First-principles data

crystal, symmetry, system, theory, remark, highest Γ-point phonon frequency [cm^-1], experiment
tetragonal MgGa2GeN4, #121, -, GGA-PBEsol, without LO-TO splitting, 710, -
tetragonal YAu2Si2, #139, fixed YFe2Si2 cell, vdW-DF3-opt2, without LO-TO splitting, 718, -
cubic Sn3P4, #215, -, PET-OMAD-S (machine-learned potential), without LO-TO splitting, 400, -
CsCl-type cobalt monosilicide, -, "+1% [001] uniaxial strain, lateral dimensions fixed", DFT-LDA, without LO-TO splitting, 277, "unstrained CoSi (P213): highest zone-centre phonon 420 cm⁻¹ (single crystal, infrared reflectivity)"
orthorhombic HgCd3Te4, #38, -, CHGNet 0.3.0 (machine-learned potential), without LO-TO splitting, 118, -
monoclinic Zr2CoGe, #11, -, SevenNet-0 (machine-learned potential), without LO-TO splitting, 225, -
trigonal MnSeTe, #156, -, r2SCAN+rVV10, without LO-TO splitting, 256, -
cubic AlIn3N4, #215, fixed ScIn3N4 cell, HSE, without LO-TO splitting, 586, -
monoclinic Ag2PbZrS2Se2, #5, -, r²SCAN, without LO-TO splitting, 340, -
MoSi2-type Cr2Al, -, -, HSE, without LO-TO splitting, 439, -
monoclinic Sn2Zn2Se3Te, #8, -, r²SCAN, without LO-TO splitting, 213, -
tetragonal RuNiCuAl2, #107, -, GGA-PBEsol, without LO-TO splitting, 333, -
tetragonal In5P4Sb, #119, -3% (001) biaxial strain, GFN1-xTB (tight binding), without LO-TO splitting, 362, -
hexagonal Pd2Au3In3, #189, -, r²SCAN, without LO-TO splitting, 183, -
trigonal K2BaO2, #164, -, r²SCAN, without LO-TO splitting, 345, -
Heusler HfCu2Al, #225, -, GGA-PBEsol, without LO-TO splitting, 262, -
tetragonal Sc2S, #129, "under biaxial strain of +1.5% in the (100) plane, other dimensions fixed", GGA-PBEsol, without LO-TO splitting, 356, -
rhombohedral CoNi2Al, #166, -, r²SCAN, without LO-TO splitting, 353, -
tetragonal KLiMgS2, #119, -, GGA-PBEsol, without LO-TO splitting, 419, -
rhombohedral Na2NiO2, #166, -, r²SCAN, without LO-TO splitting, 452, -
rhombohedral HfLi3CuZn, #160, -, r²SCAN, without LO-TO splitting, 638, -
cubic GdPd2In, #225, +1% (001) biaxial strain, GGA-PBEsol, without LO-TO splitting, 143, -
ZnPbF6, R-3, "+3% uniaxial strain along [1-100], other dimensions held", HSE, without LO-TO splitting, 582, -
tetragonal Zn3S2Te, #119, -, PET-OMat-S (machine-learned potential), without LO-TO splitting, 290, -